| crystal | symmetry | case | theory | remark | result | lab value |
|---|---|---|---|---|---|---|
| C9H9NO2 | P-1 | - | r²SCAN+D3(BJ)-ATM | - | calculated minimum direct energy gap 3.225 eV | - |
| rutile stannic oxide | P42/mnm, tetragonal | +0.75% shear strain between [110] and [001] | DD-r²SCANH | - | calculated minimum direct energy gap 3.856 eV | SnO2 (P42/mnm): band gap 3.6 eV (n-type) |
| Zn2BeTe3 | Cmc21, orthorhombic | - | PBEsol+D3 | - | calculated minimum direct energy gap 1.843 eV | - |
| SnBa3F2 | Cmcm, orthorhombic | at 1 GPa | revTPSS | - | calculated minimum direct energy gap 0.969 eV | - |
| zinc-blende aluminium nitride | - | at 12 GPa | SCAN+rVV10 | - | calculated minimum direct energy gap 5.398 eV | AlN (F-43m): smallest direct gap 5.93 eV (film, spectroscopic ellipsometry) |
| hexagonal WSi2 | P6222 | +1.6% uniaxial strain along [1-100] | v2-sregTM | doubtful: the gap is so narrow that the bands may be crossed or inverted | calculated minimum direct energy gap 0.610 eV | - |
| MgCd4O5 | I4/m | -2% uniaxial strain along [100] | r2SCAN | - | calculated minimum direct energy gap 1.644 eV | - |
| C18F12 | C2/c, monoclinic | - | SOGGA11-X | - | calculated minimum direct energy gap 4.822 eV | - |
| ZnYPS | R-3m, rhombohedral | - | r²SCAN+D3(BJ) | - | calculated minimum direct energy gap 1.475 eV | - |
| Zr3GeO8 | I-42m, tetragonal | +0.8% uniaxial strain along [001] | r2SCAN | - | calculated minimum direct energy gap 4.767 eV | - |
| RbLiCuAs | P21/m | - | evGW0@PBEsol | - | calculated minimum direct energy gap 1.336 eV | - |
| C10H6In2F4N4 | C2/m, monoclinic | - | SCAN0 | - | calculated minimum direct energy gap 5.382 eV | - |
| silicon dioxide | P6322, hexagonal | -1.6% uniaxial strain along [0001] | RS-DDH | - | calculated minimum direct energy gap 9.987 eV | unstrained SiO2 (P42/mnm): optical gap 8.75 eV (single crystal, 290 K, optical absorption threshold) |
| RbPH | P1, triclinic | on the lattice of CsPH | HSE06 | - | calculated minimum direct energy gap 2.645 eV; Hill shear modulus 3.98 GPa; E_VRH 9.48 GPa; Poisson's ratio (Voigt–Reuss–Hill average) 0.191; longitudinal wave velocity of the polycrystalline aggregate 2.304 km/s; shear sound speed (polycrystalline) 1.424 km/s | - |
| UAg2O4 | Cmmm, orthorhombic | - | PBEsol | - | calculated minimum direct energy gap 0.610 eV | - |
| CoLiSi2O6 | R3, rhombohedral | - | GW (G0W0 from HSE06) | - | calculated minimum direct energy gap 5.759 eV | - |
| K2Ti2O5 | C2/m | - | HSE06 | - | calculated minimum direct energy gap 5.019 eV; median optical excitation energy 9.268 eV | - |
| H6SeSBr2 | R3m, rhombohedral | +1% biaxial strain in the (0001) plane, other dimensions held | LDA | - | calculated minimum direct energy gap 4.110 eV | - |
| C20H8Cl4N2 | P21/c, monoclinic | at 1 GPa | HSE06+D3(BJ) | - | calculated minimum direct energy gap 0.924 eV | - |
| germanium(IV) sulfide | I-42d, tetragonal | +1.5% uniaxial strain along [001] | HLE17 | - | calculated minimum direct energy gap 3.114 eV | - |
| MoTa2O8 | Cmm2, orthorhombic | - | r2SCAN | - | calculated minimum direct energy gap 1.888 eV | - |
| Pb3Mg2Se3S2 | Imm2, orthorhombic | +0.75% uniaxial strain along [100] | r2SCAN | - | calculated minimum direct energy gap 1.273 eV | - |
| Na3TaF8 | C2/c | -1% biaxial strain in the (100) plane | PBEsol | - | calculated minimum direct energy gap 5.036 eV | - |
| Mg5Be2S4Se3 | R3m, rhombohedral | - | MS1 | - | calculated minimum direct energy gap 3.583 eV | - |
| SnGa4Sb2Te | Fmm2, orthorhombic | - | r²SCAN+D3(BJ) | doubtful: the gap is so narrow that the bands may be crossed or inverted | calculated minimum direct energy gap 0.133 eV | - |
| HfBa2S4 | Pbam, orthorhombic | - | mBEEF | - | calculated minimum direct energy gap 2.035 eV | - |
| BiCs3As6Se12 | P-3, trigonal | - | HSE06 | - | calculated minimum direct energy gap 2.490 eV; harmonic mean of the directional hole effective masses 2.116 mₑ | - |
| Ca4N2Se | Cmcm, orthorhombic | - | HSE06 | - | calculated minimum direct energy gap 1.916 eV | - |
| ordered Sn0.25Si0.75O2 | C2, monoclinic | - | HSE06 | - | calculated minimum direct energy gap 5.712 eV | - |
| TiZrHf4N4O6 | Cm, monoclinic | at 2 GPa | M06-2X | - | calculated minimum direct energy gap 6.737 eV; median optical excitation energy 11.96 eV | - |
| Mg4KPAs2 | P4/mmm, tetragonal | at 4 GPa | r2SCAN | - | calculated minimum direct energy gap 1.319 eV | - |
| MgBa2N6Ge6O6 | R-3, rhombohedral | - | r2SCAN | - | calculated minimum direct energy gap 2.952 eV | - |